First-principles data

In the lab, Ti3Se4 (C2/m) at ambient pressure shows a band gap of 0 eV (metallic, no gap). At the DFT-PBEsol level, Ti3Se4 (space group C2/m, #12) (at 4 gigapascals) shows a theoretical band gap of 0.00 eV.
According to HSE06+D3(BJ), C7H11NO5 (space group P-1, #2) (-2% strain applied along the [010] axis) has a theoretical band gap of 3.89 eV.
At the hybrid DFT (HSE06) level, Ga4NAs2P (space group R3m, #160) (at 7.5 gigapascals) shows a theoretical band gap of 0.00 eV.
At the hybrid DFT (HSE06) level, Sr2Pt4SnGeSi2 (space group P-4m2) shows a theoretical band gap of 0.00 eV.
According to hybrid DFT (HSE06), thoreaulite (Ta2SnO6) (-3% (010) biaxial strain) has a theoretical band gap of 2.90 eV.
At the vdW-DF3-opt1 level, ordered Mg0.5Zn0.5S0.5Se0.5 (space group P2/m, #10) (at 9 gigapascals) shows a theoretical band gap of 0.00 eV.
According to hybrid DFT (HSE06), ScNi2Pt2Au (space group Imm2, #44) (+2.4% (001) biaxial strain) has a theoretical band gap of 0.00 eV.
At the B1WC level, indium vanadate (space group I41/a, #88) (under +4.5% shear between [100] and [001]) shows a theoretical band gap of 3.03 eV.
At the DD-PBE0 level, BaSr2AlO4F (space group I4/mcm, #140) (-1.6% (110) biaxial strain) shows a theoretical band gap of 7.36 eV.
At the rMS-RPBEl level, Ti4Ga2GeC (space group P-3m1, #164) shows a theoretical band gap of 0.00 eV.
According to DFT (LDA), Ba2LaSbO6 (space group R-3) (-1% biaxial strain in the (0001) plane) has a theoretical band gap of 4.12 eV.
Measurements on unstrained Ca3SiO (Pnma) find a band gap of 0.87 eV (powder, diffuse reflectance). According to hybrid DFT (HSE06), orthorhombic antiperovskite Ca3SiO (space group Pnma, #62) (under biaxial strain of +1% in the (010) plane, other dimensions fixed) has a theoretical band gap of 0.64 eV.
According to hybrid DFT (HSE06), FrKMnF5 (space group Pmmm, #47) has a theoretical band gap of 4.17 eV.
According to hybrid DFT (HSE06), ZrSi3O8 (space group Cmmm, #65) has a theoretical band gap of 4.79 eV.
According to HISS, PbCu2O3 (space group Cmmm) has a theoretical band gap of 0.00 eV.
Experiment gives SnSe (phase not stated) a band gap of 0.9 eV (indirect, bulk). At the DFT (r2SCAN) level, tin selenide (space group P-6m2, #187) shows a theoretical band gap of 0.00 eV.
At the DFT-PBEsol level, Ru2Te (space group P63/mmc) shows a theoretical band gap of 0.00 eV.
According to DFT (r2SCAN), SiGe2 (space group C2221) has a theoretical band gap of 1.05 eV.
As measured, unstrained Cs2PtCl6 (Fm-3m) has an optical gap of 2.16 eV (powder). At the vdW-DF3-opt1 level, vacancy-ordered double perovskite cesium hexachloroplatinate (-0.8% strain applied along the [110] axis) shows a theoretical band gap of 1.71 eV.
At the hybrid DFT (HSE06) level, Rb2AgRhCl6 (space group Fm-3m, #225) shows a theoretical band gap of 2.35 eV.
According to DFT (r2SCAN), ordered K0.5Rb2.5AgBr2 (space group C2/m, #12) has a theoretical band gap of 2.24 eV.
According to DFT-PBEsol, ordered KAu2As0.5P0.5 (space group P1, #1) has a theoretical band gap of 0.36 eV.
In experiments on MgBr2 (P-3m1), the band gap is 8.2 eV. At the GW (G₀W₀@r2SCAN) level, magnesium bromide (space group I-42d, #122) shows a theoretical band gap of 7.15 eV.
At the hybrid DFT (HSE06) level, ThBi (space group Imma, #74) shows a theoretical band gap of 0.00 eV.
At the hybrid DFT (HSE06) level, Mo6RhPd (space group Pm-3) shows a theoretical band gap of 0.00 eV.
According to DFT (LDA), Co2Sn3 (space group P-4c2, #116) has a theoretical band gap of 0.00 eV.
At the r2SCAN+SOC level, BaMgZn2 (space group R3m) (+2% uniaxial strain along [0001]) shows a theoretical band gap of 0.00 eV.
At the DFT-PBEsol level, MoTeSe (space group Pmn21, #31) shows a theoretical band gap of 0.00 eV.
At the DFT-PBEsol level, CrPt6Au (space group P4/mmm, #123) (ferromagnetic (100) planes stacked antiferromagnetically) shows a theoretical band gap of 0.00 eV.
According to DFT (r2SCAN), Cu7Cd (space group Fm-3m, #225) (at 5 gigapascals) has a theoretical band gap of 0.00 eV.
According to HSEsol, Gd2Co2B3C (space group P1) (at 6 GPa) has a theoretical band gap of 0.00 eV.
According to evGW@r2SCAN, Ga4AlBP6 (space group P3m1, #156) has a theoretical band gap of 1.73 eV.